cristobalite-type BPO4, under biaxial strain of +1.5% in the (001) plane
functional: PBEsol
volume: 11 Å³/atom
observed: unstrained BPO4 (I-4): volume = 10.38 Å³/atom (diffraction)

berndtite (SnS2) [P-3m1], under biaxial strain of -0.5% in the (0001) plane
functional: LDA
volume: 22 Å³/atom